| crystal | symmetry | experiment | functional | result |
|---|---|---|---|---|
| ScRhTe | F-43m | - | r²SCAN+rVV10 | volume per atom 20.4 Å3/atom |
| orthorhombic BaAg<sub>3</sub>Al<sub>5</sub> | No. 63 | - | DFT (r2SCAN) | volume per atom 20.8 Å3/atom |
| KGaPH | P3m1 | - | BSE on r²SCAN | P K-edge linear dichroism 0.20 Mb; redshift of the first phosphorus K-edge peak from the conduction band onset by the Bethe-Salpeter equation -1.1 eV |
| SiS2 | P42/nmc | - | DD-r²SCANH | energy by which the lowest direct gap exceeds the band gap with the DD-r2SCANH functional 0.40 eV |
| tetragonal AgCuIn<sub>2</sub>Se<sub>4</sub> | No. 82 | - | r²SCAN+rVV10 | κ<sub>L</sub> along a at room temperature (BTE, r2SCAN) 1.89 W m⁻¹ K⁻¹; lattice thermal cond. κ<sub>latt</sub> ∥ b (T = 300 K, r2SCAN, Boltzmann eq.) 1.89 W m⁻¹ K⁻¹; phonon thermal conductivity along the c axis at room temperature from r2SCAN Boltzmann transport calculations 1.65 W m⁻¹ K⁻¹; phonon mean free path at which the normalized cumulative κ<sub>L</sub> reaches 0.5 (BTE with r2SCAN, T = 300 K) 59.8 nm; r2SCAN-BTE orientationally averaged lattice thermal conductivity at room temperature in the isotopically pure limit 1.82 W m⁻¹ K⁻¹; 4ph scattering rate Γ<sub>4ph</sub> normalised by the total rate for heat-carrying modes at room temperature (BTE with r2SCAN force constants) 34.7 % |
| rhombohedral Sr<sub>2</sub>Rh<sub>3</sub>Sn | No. 166 | - | DFT (r2SCAN) | current spin polarization (I<sub>maj</sub> − I<sub>min</sub>)/(I<sub>maj</sub> + I<sub>min</sub>) 0.00 %; minimum plasma frequency over all directions 3.51 eV; highest Drude plasma frequency along any direction 4.51 eV; ρ × λ 16.8 10⁻¹⁶ Ω m²; product of bulk resistivity and mean free path along the most favourable axis 13.0 10⁻¹⁶ Ω m²; resistivity–mean free path product along the least favorable axis 19.5 10⁻¹⁶ Ω m² |
| monoclinic nickel oxalate | No. 14 | formation enthalpy = -857.1 kJ/mol, or -1.269 eV/atom (National Bureau of Standards tables' recommended value) | r²SCAN+U | formation energy from the elements -1.30 eV per atom |
| (010) monoclinic Ga<sub>3</sub>AsTeSe<sub>2</sub> surface | No. 8 | - | r²SCAN+rVV10 | E<sub>surf</sub> 0.53 J m⁻² |
| Li2PdGe | F-43m | - | DFT (PBEsol) | formation energy from the elements -0.56 eV per atom |
| tetragonal AgCu<sub>2</sub>PSe<sub>4</sub> | No. 121 | - | r²SCAN, quasi-harmonic to first order | r²SCAN orientation-averaged coefficient of linear thermal expansion at room temperature 10.1 ppm/°C; r2SCAN average linear TEC in the range 300–1000 K 10.8 ppm/°C; mode-averaged Grüneisen parameter at room temperature calculated with the r²SCAN functional 1.09; constant-volume thermal pressure coefficient at room temperature from the r2SCAN functional 1.95 MPa/K; axial thermal expansivity along a at room temperature from r²SCAN 16.9 ppm/°C; α<sub>b</sub> (300 K, r2SCAN) 16.9 ppm/°C |
| Er3Ni2Ga4 | P-6 | - | anisotropic Eliashberg theory in PBEsol | T<sub>c</sub> obtained by solving the anisotropic Eliashberg equations 0.3 K |
| La2CuO4 | Cmce | - | r²SCAN+U | calculated E<sub>g</sub> (direct) 1.81 eV; calculated E<sub>g</sub>^SOC 1.69 eV |